{"compound": "TaPt2", "space_group": "Immm", "method": "r2SCAN meta-GGA", "mean atomic volume [A^3/atom]": 15.8, "experimental value": "TaPt2 (Cmcm): volume = 15.90 Å³/atom (diffraction)"}
{"compound": "SiSeS", "space_group": "P2/m", "method": "DFT-LDA", "mean atomic volume [A^3/atom]": 19.2}
{"compound": "Li2InI3", "space_group": "P-4m2", "system": "at 4 GPa", "method": "r2SCAN+D3(BJ)-ATM", "mean atomic volume [A^3/atom]": 28.8}
{"compound": "Pb5SeTe4", "space_group": "C2/m", "method": "DFT (PBEsol)", "mean atomic volume [A^3/atom]": 32.4}
{"compound": "Zr4GaO2S", "space_group": "P-6m2", "method": "revTPSS", "mean atomic volume [A^3/atom]": 15.1}
{"compound": "Ba2SrPbSe4", "space_group": "P2/m", "system": "+2.25% biaxial strain in the (001) plane", "method": "r2SCAN meta-GGA", "mean atomic volume [A^3/atom]": 34.1}
{"compound": "MgHfAsP", "space_group": "P2/m", "method": "HISS", "mean atomic volume [A^3/atom]": 19.6}
{"compound": "KNa2P", "space_group": "Fm-3m", "method": "SevenNet-l3i5+D3(BJ) (machine-learned potential)", "mean atomic volume [A^3/atom]": 22.1}
{"compound": "BaSrZnSb2", "space_group": "Cmc21", "method": "HSE06 hybrid DFT", "mean atomic volume [A^3/atom]": 34.1}
{"compound": "YPdIn", "space_group": "P-62m", "method": "DFT (PBEsol)", "mean atomic volume [A^3/atom]": 21.1}
{"compound": "CaAl2O4", "space_group": "P21/m", "system": "+1.2% uniaxial strain along [100]", "method": "r2SCAN-L", "mean atomic volume [A^3/atom]": 10.4, "experimental value": "unstrained CaAl2O4 (P21/c): volume = 12.76 Å³/atom (diffraction)"}
{"compound": "La2Co4B2SiGe", "space_group": "Amm2", "method": "SOGGA", "mean atomic volume [A^3/atom]": 14.4}